Q: What does r²SCAN give for SnSi2CGe2 (P3m1) (at 15 GPa)?
A: The volume per atom is 17.1 Å³ per atom.

Q: What does rev-vdW-DF2 give for PbGe2SnTe5 (P3m1) (P3m1 order with 30% unlike pairs)?
A: The volume per atom is 30.3 Å³ per atom.

Q: What does HSE06@PBE give for WMoSe4 (P-6m2) (+2% biaxial strain in the (0001) plane) (remark: doubtful: the k-points may have missed a band edge, or a crossing of bands)?
A: The theoretical bandgap is 1.27 eV.
When Mo0.5W0.5Se2 (monolayer, P63/mmc) is measured, the optical gap is 1.57 eV (monolayer, 300 K, photoluminescence).

Q: What does r²SCAN give for zinc blende CdTe (F-43m) (+1.5% biaxial strain in the (001) plane, other dimensions held) (remark: without LO-TO splitting)?
A: The highest optical phonon frequency at Γ is 130 cm^-1.
As measured, unstrained CdTe (F-43m) has a highest zone-centre phonon of 141 cm⁻¹ (Raman scattering).

Q: What does GGA-PBE give for high-temperature LaBO3 (+1% uniaxial strain along [001])?
A: The softest optical mode frequency at q = 0 (negative if unstable) is 31.85 cm^-1, the relative permittivity ε_r (electronic contribution, averaged over directions) is 3.673 and the static refractive index n(0) averaged over directions is 1.917.
When unstrained LaBO3 (Pnma) is measured, the refractive index is 1.8 (at 589 nm, least principal value).

Task: estimate the GGA-PBE result for GaAlP2 (R3m).
Answer: unit-cell edge length a 3.894 Å, c lattice constant 19.07 Å, theoretical density 3.156 g/cc and average nearest-neighbour interatomic distance 2.383 Å

Q: What does DFT-LDA give for SiGe (Imm2) (-1.5% biaxial strain in the (001) plane, other dimensions held)?
A: The strain energy E_s is 6.058 meV/atom and the average of the two in-plane principal stresses (tension taken as positive) is -3.071 GPa.

Q: What does GFN1-xTB (tight binding) give for wurtzite InN (P63mc) (+1.5% biaxial strain in the (10-10) plane)?
A: The softest optical mode frequency at q = 0 (negative if unstable) is 68.79 cm^-1.

Task: estimate the HSE result for HfZr2S3Se3 (P3m1) (-4.5% uniaxial strain along [11-20], other dimensions held).
Answer: theoretical lowest direct band-gap energy E_dir 1.573 eV

Q: What does DFT-LDA give for AgCuCl2 (P3m1) (+1.2% biaxial strain in the (0001) plane)?
A: The theoretical bandgap is 0.36 eV.

Q: What does PW91 give for an isolated sheet of In2TeSe?
A: The softest optical mode frequency at q = 0 (negative if unstable) is 32.95 cm^-1.

Q: What does r²SCAN give for InGaScAlO6 (Cm) (+1.2% biaxial strain in the (001) plane)?
A: The theoretical bandgap is 3.37 eV.

Task: estimate the GGA-PBE result for K2Au2GeSe4 (Fddd).
Answer: Debye temperature Θ_D from the average sound velocity 120.3 K

Q: What does HSE give for SnSi5 (P3m1) (-2.4% biaxial strain in the (0001) plane)?
A: The theoretical bandgap is 0.42 eV.

Task: estimate the GFN1-xTB (tight binding) result for HfTi3O8 (P2) (+1% biaxial strain in the (001) plane).
Answer: volume per atom 9.8 Å³ per atom

Task: estimate the r²SCAN result for Ti3Mo3Al2C4 (P-3m1).
Answer: average DOS within approximately ±0.4 eV of the Fermi level 0.364 states/eV per atom

Task: estimate the DFT-LDA result for SnZn3O4 (C2/m).
Answer: theoretical density 6.914 g/cc, average nearest-neighbour interatomic distance 2.085 Å, unit-cell edge length a 10.13 Å, lattice parameter b 3.018 Å, c lattice constant 6.014 Å and conventional unit cell angle β 98.35 deg

Q: What does PET-MAD-S 1.6 (machine-learned potential) give for cinnabar HgTe (P3121)?
A: The stiffness matrix element C44 is 12.06 GPa, the Poisson's ratio (Voigt–Reuss–Hill average) is 0.291, the longitudinal acoustic velocity (polycrystalline average) is 1.726 km/s, the transverse acoustic velocity v_T in polycrystalline form is 0.937 km/s and the Debye temperature Θ_D from the average sound velocity is 96.76 K.
In experiments on HgTe (F-43m), the Poisson's ratio is 0.344 (isotropic average of measured elastic constants) and the longitudinal speed of sound is 2.76 km/s (298 K). In experiments on HgTe (zincblende, F-43m), the Debye temperature is 148 K (calorimetric, low-temperature limit).

Task: estimate the rigid-ion Morse (force field) result for GeSi3O8 (C2/m) (+2% biaxial strain in the (100) plane, other dimensions held).
Answer: strain energy E_s 15.41 meV/atom and average of the two in-plane principal stresses (tension taken as positive) 13.74 GPa

Q: What does GGA-PBE give for La2CuTiS6 (Fm-3m)?
A: The theoretical bandgap is 0.00 eV.

Task: estimate the GGA-PBEsol result for spinel CdAl2S4.
Answer: softest optical mode frequency at q = 0 (negative if unstable) 96.40 cm^-1, relative permittivity ε_r (electronic contribution, averaged over directions) 6.491, static refractive index n(0) averaged over directions 2.548 and signed birefringence (n_ε − n_ω) 0.000

Task: estimate the PBE+D3(BJ) result for GaAlB2N4 (P3m1) (at 2 GPa).
Answer: theoretical bandgap 0.00 eV

Q: What does GGA-PBEsol give for NaH2AlCO5 (Imma) (remark: doubtful)?
A: The effective mass of electrons is 1.60 m_0.

Q: What does DFT-LDA give for TaNbN2 (P2/m)?
A: The shortest Nb–neighbor distance in the first coordination shell is 2.181 Å and the longest Nb bond length in the first coordination shell is 2.226 Å.

Q: What does r²SCAN give for ZrIr6Ge3Si3 (P-6m2)?
A: The volume per atom is 15.3 Å³ per atom.

Q: What does RPBE give for LiCo3C (Pm-3m) (no spin)?
A: The average DOS within approximately ±0.2 eV of the Fermi level is 1.387 states/eV per atom.

Task: estimate the GGA-PBE result for GaAl2P3 (Cc).
Answer: formation enthalpy -0.56 eV atom⁻¹

Q: What does PET-OMat-S (machine-learned potential) give for ZrTiN2 (R-3m)?
A: The volume per atom is 10.9 Å³ per atom.

Q: What does revPBE give for rock-salt MgS (Fm-3m)?
A: The theoretical lowest direct band-gap energy E_dir is 3.898 eV.

Task: estimate the DFT-LDA result for In2Sb2Se3Te3 (Imm2).
Answer: volume per atom 27.1 Å³ per atom

Task: estimate the CHGNet 0.3.0 (machine-learned potential) result for matlockite-type BaFI (remark: without LO-TO splitting).
Answer: highest optical phonon frequency at Γ 212 cm^-1

Task: estimate the GGA-PBE result for Hf4ZrW3C8 (Cm) (+2.4% biaxial strain in the (001) plane, other dimensions held).
Answer: average DOS within approximately ±0.4 eV of the Fermi level 0.269 states/eV per atom